Simulation summary

- In₆NP₃Sb₂ [P3m1]: GGA-PBE atomic volume 27.7 Å3/atom
- thortveitite-type zinc pyrovanadate, ε_[100] = -1.2%, uniaxial: r²SCAN energy difference ΔE with respect to the unstrained lattice 0.406 meV/atom, uniaxial tensile stress (negative in compression) -0.702 GPa
- cesium aluminate [Fd3̄m], +2% biaxial strain parallel to (001): PET-OMat-S (machine-learned potential) energy difference ΔE with respect to the unstrained lattice 4.513 meV/atom, average in-plane stress (tensile positive) 2.144 GPa
- zinc telluride: HSE06@PBE computed Eg^dir 1.901 eV [experimental value: band gap 2.26 eV]
- Mo₄SSe₄Te₃ [P3m1]: r²SCAN+rVV10 single-crystal elastic constant C44 15.87 GPa, VRH Poisson's ratio 0.212
- Sr₂ScMnO₅F [Pmmm]: GGA-PBEsol (remark: not the ground state; doubtful) D(E) averaged from about 0.2 eV below to about 0.2 eV above EF 0.119 states/eV per atom, electron spin polarization in an energy window around EF 94.14 %
- NiCrPO5 [C2/c]: PBE+U computed band gap on the k-point mesh, which may exceed the true gap (0 if below 0.1 eV) 2.79 eV
- Cd₂Bi₂S₄IBr [Cm], +2.4% biaxial strain parallel to (001): PBEsol+D3(BJ) computed Eg^dir 1.546 eV
- PdNiGeSi [Pmn2₁], -1% biaxial strain parallel to (001): GGA-PBEsol lattice constant a 3.386 Å, unit cell dimension b 5.443 Å, c lattice constant 5.991 Å, density 7.996 g/cm³, average nearest-neighbor distance 2.361 Å, smallest first-neighbour distance of nickel 2.398 Å
- Sn₂AlTaO₆ [P4/mmm]: GGA-PBEsol formation enthalpy -2.24 eV/atom
- TaNbN₂ [P3̄m1]: PET-OMAD-S (machine-learned potential) atomic volume 10.4 Å3/atom
- HgMg₅Te₆ [Cm]: PET-MAD-S 1.6 (machine-learned potential) atomic volume 34.0 Å3/atom